Calculated properties

formula & symmetry & system & theory & remark & result & measured \\
\hline
Ir$_3$Fe & P4/mmm, #123 & +0.75% biaxial strain in the (001) plane & r²SCAN & - & density of electronic states g(E) within roughly 0.4 eV on either side of the Fermi level 0.924 states/eV per atom; max. Γ phonon freq. (computed cell) 220.9 cm⁻¹; maximum local spin moment 3.233 Bohr magnetons; strain energy E$_s$ 2.094 meV/atom; average in-plane stress (tensile positive) 3.191 GPa & - \\
SnZnF$_6$ & R-3, #148 & +3% biaxial strain in the (0001) plane, other dimensions held & r²SCAN & without LO-TO splitting & ω$_{max}$(Γ) 619 cm⁻¹ & - \\
Sn$_2$HfGeO$_8$ & Immm, #71 & - & PBEsol & - & bulk modulus B$_0$ 201 GPa & - \\
Sc3CdGa2 & P4/mmm & - & HSE06 & - & calculated VBM–CBM gap 0.00 eV & - \\
Ga$_4$In$_2$As$_3$Sb$_3$ & P3m1, #156 & - & r²SCAN & without LO-TO splitting & ω$_{max}$(Γ) 254 cm⁻¹ & - \\
Ca$_2$SbBr & P4/mmm, #123 & - & AM05 & without LO-TO splitting & ω$_{max}$(Γ) 197 cm⁻¹ & - \\
Au$_3$AgC$_4$N$_4$S$_4$ & Pm, #6 & - & PBEsol & - & E$_{form}$ 0.40 eV atom⁻¹ & - \\
GaNiP & F-43m, #216 & on the lattice of NiAlP & HSEsol & - & calculated VBM–CBM gap 0.00 eV & - \\
MgZrRu4 & F-43m & +2% biaxial strain in the (001) plane & PBEsol & - & V/N 15.9 Å^3/atom & - \\
HfSi$_2$C$_3$ & Imm2, #44 & - & r²SCAN & - & V/N 12.0 Å^3/atom & - \\
CdSn4O5 & I-4m2 & - & HSE06 & - & calculated VBM–CBM gap 0.00 eV & - \\
VLaO$_4$ & C2/c, #15 & on the lattice of LaNbO4 & r²SCAN & - & calculated VBM–CBM gap 3.36 eV & unstrained VLaO4 (monoclinic monazite, P21/c): band gap = 3.5 eV (powder) \\
CsTiO6Br & P312 & - & r²SCAN & - & V/N 16.5 Å^3/atom & - \\
NbTaHf$_2$Ge$_2$ & P-4m2, #115 & - & r²SCAN & - & crystal density 11.78 g/cm3; mean NN distance 2.745 Å; unit-cell edge length a 3.827 Å; c-axis length 7.471 Å; ⟨d$_{NN}$⟩ (Hf site, 5-fold coordination) 2.798 Å & - \\
Pb$_2$ZnBeAs$_4$ & I-42m, #121 & - & PBEsol & - & calculated VBM–CBM gap 0.00 eV & - \\
Li3VO4 & I-42m & - & LDA+U & - & static dielectric constant 6.5 & Li3VO4 (Pmn21): static permittivity = 6.65 (powder, microwave dielectric measurement) \\
Mg$_3$N$_2$ & R-3c, #167 & - & r²SCAN & without LO-TO splitting & ω$_{max}$(Γ) 572 cm⁻¹ & - \\
Zn$_3$MgS$_4$ & P-43m, #215 & - & LDA & - & calculated lowest direct band-gap energy E$_{dir}$ 2.346 eV & Zn0.75Mg0.25S (alloy, P63mc): band gap = 3.95 eV (film, 300 K, optical transmission) \\
InGa2BSb4 & R3m & - & PBEsol & - & C$_{33}$ 121.5 GPa; C$_{44}$ 26.65 GPa; VRH Poisson's ratio 0.274; Vickers hardness H$_V$ from an empirical formula 4.412 GPa; speed of sound (longitudinal, polycrystalline) 4.046 km/s; polycrystalline transverse sound velocity 2.256 km/s & - \\
Al$_5$N$_2$As$_3$ & I-4m2, #119 & - & PET-OMat-S (machine-learned potential) & - & C$_{44}$ 55.55 GPa; VRH Poisson's ratio 0.264; Vickers hardness H$_V$ from an empirical formula 8.418 GPa; speed of sound (longitudinal, polycrystalline) 6.811 km/s; polycrystalline transverse sound velocity 3.857 km/s; Debye temperature derived from elastic moduli 494.9 K & - \\
Hg$_3$PbSe$_2$Te$_2$ & Cm, #8 & - & r²SCAN & - & E$_{form}$ -0.27 eV atom⁻¹ & - \\
CsSnGaF6 & P1 & -3.6% uniaxial strain along [001], other dimensions held & PET-MAD-S 1.6+D3(BJ) (machine-learned potential) & - & strain energy E$_s$ 1.539 meV/atom; longitudinal stress in uniaxial tension (+) or compression (−) -0.808 GPa & - \\
ZnMgS$_2$ & Cm, #8 & - & PBEsol & - & E$_{form}$ -1.11 eV atom⁻¹ & - \\
Ti$_3$Ta$_4$ & P6/mmm, #191 & - & SevenNet-l3i5 (machine-learned potential) & - & polycrystalline shear modulus in the Voigt-Reuss-Hill approximation 32.46 GPa; isotropic Young's modulus in the Voigt–Reuss–Hill (VRH) scheme 91.56 GPa; C$_{11}$ 218.1 GPa; C$_{12}$ 156.3 GPa; C$_{13}$ 148.9 GPa; C$_{33}$ 192.7 GPa & - \\
Mg$_2$NaKP$_2$ & P4mm, #99 & - & r²SCAN & - & V/N 23.3 Å^3/atom & - \\
Se$_3$S & P1, #1 & - & HSE06+D3 & - & V/N 30.8 Å^3/atom & - \\
LaRb$_2$CsI$_6$ & R3, #146 & - & PBEsol & - & bulk modulus B$_0$ 8 GPa & - \\
MgGeSnS$_3$ & P3m1, #156 & - & PBEsol & - & V/N 20.3 Å^3/atom & - \\
ilmenite-type TiZnO$_3$ & - & - & r²SCAN & - & V/N 10.3 Å^3/atom & - \\
CsSr$_2$NaCl$_6$ & R3, #146 & - & r²SCAN & - & V/N 33.1 Å^3/atom & - \\
galena (PbS) & - & +0.5% uniaxial strain along [110] & optB88-vdW & - & strain energy E$_s$ 0.135 meV/atom; longitudinal stress in uniaxial tension (+) or compression (−) 0.308 GPa & - \\
ScCaP & P4/nmm, #129 & - & r²SCAN & doubtful & bulk resistivity at room temperature 90.0 μΩ-cm & - \\